DFT results

Formula & Space group & Case & measured & Theory & Remark & Ionisation energy [eV] \\
\hline
Re$_{3}$S$_{4}$Cl & No. 2 & 2D sheet, 1 layer & - & HSE06@PBE & - & 7.19 \\
MgZnO2 & R-3m & (10-10) surface, 5.3 Å film & - & GGA-PBE & - & 4.84 \\
KSbO2 & C2/c & (001) surface, 6.9 Å film & - & HSE & - & 5.19 \\
Al5P2As3 & I-4m2 & (100) surface, 4.0 Å film & - & r²SCAN & - & 5.99 \\
MgPbO2 & P4mm & sheet, 4 layers & - & r2SCAN+rVV10 & doubtful & 4.53 \\
TlF-I & - & 2D sheet, 4 layers & - & rev-vdW-DF2 & - & 5.81 \\
Sr2ZrTiO6 & I4/m & (100) surface, 5.6 Å film & - & LDA+U & - & 5.34 \\
ZnSiN$_{2}$(11-20) slab & No. 160 & 6.1 Å film & - & GGA-PBEsol & - & 5.70 \\
Ga3AlP2As2 & Cm & (010) surface, 4.0 Å film & - & HSE06@PBE & - & 5.95 \\
Sb3GaSe2S2Te2 & - & sheet & - & BLYP & doubtful & 4.62 \\
SiGe(10-10) slab & No. 186 & 6.8 Å film, hydrogen-capped & - & GGA-PBEsol & - & 4.54 \\
rock-salt LiH(110) slab & - & 12.6 Å film & - & HSE03 & - & 4.82 \\
rock-salt MgSe & Fm-3m & (001) surface, 8.2 Å film & - & r²SCAN & - & 5.62 \\
Bi$_{2}$Te$_{3}$ & No. 166 & 2D sheet, 1 layer & Bi2Te3 (R-3m): ionisation energy 5.3 eV (photoemission threshold) & r2SCAN+D3(BJ) & - & 5.59 \\
GaS & No. 166 & 2D sheet, 2 layers & GaS (P63/mmc): ionisation energy 6.5 eV (ultraviolet photoemission in ultrahigh vacuum) & PBE+D3(BJ) & - & 5.95 \\
As$_{2}$Se$_{3}$ & - & neutral Vac$_{Se}$ (site 2 of 3) in a sheet, 30-atom cell & - & GGA-PBE & - & 4.80 \\